cubic La2CuTiS6 (space group Fm-3m)
functional: MACE-MPA-0 (machine-learned potential)
E_f: -1.26 eV per atom

orthorhombic GaAlNSb (space group Pmm2)
functional: PBE
volume per atom: 19.1 Å^3/atom

HfZr3S8 (space group C222)
functional: PBE
remark: doubtful
harmonic mean of the directional hole effective masses: 0.747 m₀

orthorhombic SiGeN2F2 (space group Cmmm), at a pressure of 6 GPa
functional: PBE+D3
calculated Eg: 1.24 eV

hafnium disulfide, two-dimensional structure
functional: PBE+D3(BJ)
harmonic mean of the directional hole effective masses: 0.252 m₀

orthorhombic InGaN2 (space group Pmc21), uniaxially strained by +0.75% along [010]
functional: HSE06@PBE
calculated Eg: 1.55 eV
expt.: In0.5Ga0.5N (alloy, wurtzite, P63mc): band gap 1.75 eV (film, 295 K, optical absorption)

trigonal K3Cl2Br (space group P-3m1)
functional: PBE+D3(BJ)
softest optical mode frequency at q = 0 (negative if unstable): 89.74 cm⁻¹

Ag2InGaTe4 (space group I-4)
functional: HSE06@PBE
calculated Eg: 1.02 eV
expt.: AgGa0.5In0.5Te2 (alloy, I-42d): band gap 1.16 eV (film, 295 K, optical absorption edge)

InGaAl2S5O (space group P1), -1.5% biaxial strain in the (001) plane
functional: HSE06
calculated smallest direct gap: 2.745 eV

beta-tridymite silica (space group P63/mmc), [1-100], [11-20] shear strain component = +1.5%
functional: PBEsol
strain energy Es: 0.605 meV/atom
stress in shear: 0.757 GPa

trigonal AgInAsCl (space group P3m1), +2% (0001) biaxial strain
functional: GW (G0W0@PBE)
calculated smallest direct gap: 0.794 eV

GeSi2 (space group P-3m1), +2% biaxial strain in the (0001) plane
functional: SevenNet-0 (machine-learned potential)
softest optical mode frequency at q = 0 (negative if unstable): 76.83 cm⁻¹